Relaxed structures from a DFT study of SiGe (F-43m) with Zn on 1.56% of the Ge sites (3.7×10²⁰ cm⁻³); ordered alloy, periodic array of neutral dopants, at the undoped r2SCAN lattice

They can include metastable forms, forms that only their symmetry keeps from distorting, and reference structures, such as a clean host or a free molecule. Many lattices were held, and may come from another functional.

A doped cell (63 Ge, 64 Si and 1 Zn atoms), relaxed in r2SCAN on the undoped crystal's lattice:
128
Lattice="0 11.0936 11.0936 11.0936 0 11.0936 11.0936 11.0936 0" pbc="T T T"
Zn 0 0 0
Ge 2.763 2.763 0.019
Ge 5.547 5.547 0
Ge 8.33 8.33 0.019
Si 1.359 1.359 1.359
Si 4.161 4.161 1.382
Si 6.933 6.933 1.382
Si 9.735 9.735 1.359
Ge 2.763 0.019 2.763
Ge 0.019 2.763 2.763
Ge 5.543 2.773 2.773
Ge 2.773 5.543 2.773
Ge 8.321 5.551 2.773
Ge 5.551 8.321 2.773
Ge 11.074 8.33 2.763
Ge 8.33 11.074 2.763
Si 12.479 9.709 4.148
Si 9.709 12.479 4.148
Si 4.161 1.382 4.161
Si 1.382 4.161 4.161
Si 6.935 4.159 4.159
Si 4.159 6.935 4.159
Si 9.711 6.933 4.161
Si 6.933 9.711 4.161
Ge 5.547 0 5.547
Ge 2.773 2.773 5.543
Ge 0 5.547 5.547
Ge 5.547 5.547 5.547
Ge 11.093 5.547 5.547
Ge 8.321 8.321 5.543
Ge 13.864 8.324 5.543
Ge 5.547 11.093 5.547
Ge 11.094 11.094 5.541
Ge 8.324 13.864 5.543
Ge 8.321 2.773 5.551
Ge 2.773 8.321 5.551
Si 6.933 1.382 6.933
Si 4.159 4.159 6.935
Si 9.711 4.161 6.933
Si 1.382 6.933 6.933
Si 6.935 6.935 6.935
Si 12.481 6.932 6.932
Si 4.161 9.711 6.933
Si 9.708 9.708 6.932
Si 15.255 9.706 6.932
Si 6.932 12.481 6.932
Si 12.479 12.479 6.932
Si 9.706 15.255 6.932
Ge 8.33 0.019 8.33
Ge 5.551 2.773 8.321
Ge 11.074 2.763 8.33
Ge 8.321 5.543 8.321
Ge 13.864 5.543 8.324
Ge 2.773 5.551 8.321
Ge 0.019 8.33 8.33
Ge 5.543 8.321 8.321
Ge 11.093 8.319 8.319
Ge 16.644 8.324 8.324
Ge 2.763 11.074 8.33
Ge 8.319 11.093 8.319
Ge 13.868 11.094 8.319
Ge 5.543 13.864 8.324
Ge 11.094 13.868 8.319
Ge 8.324 16.644 8.324
Si 9.735 1.359 9.735
Si 12.479 4.148 9.709
Si 6.933 4.161 9.711
Si 4.161 6.933 9.711
Si 9.708 6.932 9.708
Si 15.255 6.932 9.706
Si 1.359 9.735 9.735
Si 6.932 9.708 9.708
Si 12.481 9.706 9.706
Si 18.04 9.709 9.709
Si 4.148 12.479 9.709
Si 9.706 12.481 9.706
Si 15.255 12.479 9.708
Si 6.932 15.255 9.706
Si 12.479 15.255 9.708
Si 9.709 18.04 9.709
Ge 8.33 2.763 11.074
Ge 5.547 5.547 11.093
Ge 11.094 5.541 11.094
Ge 2.763 8.33 11.074
Ge 8.319 8.319 11.093
Ge 13.868 8.319 11.094
Ge 5.541 11.094 11.094
Ge 11.094 11.094 11.094
Ge 16.646 11.094 11.094
Ge 8.319 13.868 11.094
Ge 13.868 13.868 11.093
Ge 11.094 16.646 11.094
Si 9.709 4.148 12.479
Si 6.932 6.932 12.481
Si 12.479 6.932 12.479
Si 4.148 9.709 12.479
Si 9.706 9.706 12.481
Si 15.255 9.708 12.479
Si 6.932 12.479 12.479
Si 12.481 12.481 12.481
Si 18.04 12.479 12.479
Si 9.708 15.255 12.479
Si 15.255 15.255 12.481
Si 12.479 18.04 12.479
Ge 8.324 5.543 13.864
Ge 5.543 8.324 13.864
Ge 11.094 8.319 13.868
Ge 8.319 11.094 13.868
Ge 13.868 11.093 13.868
Ge 11.093 13.868 13.868
Ge 16.644 13.864 13.864
Ge 13.864 16.644 13.864
Si 9.706 6.932 15.255
Si 6.932 9.706 15.255
Si 12.479 9.708 15.255
Si 9.708 12.479 15.255
Si 15.255 12.481 15.255
Si 12.481 15.255 15.255
Si 18.028 15.252 15.252
Si 15.252 18.028 15.252
Ge 8.324 8.324 16.644
Ge 11.094 11.094 16.646
Ge 13.864 13.864 16.644
Ge 16.64 16.64 16.64
Si 9.709 9.709 18.04
Si 12.479 12.479 18.04
Si 15.252 15.252 18.028
Si 18.028 18.028 18.028
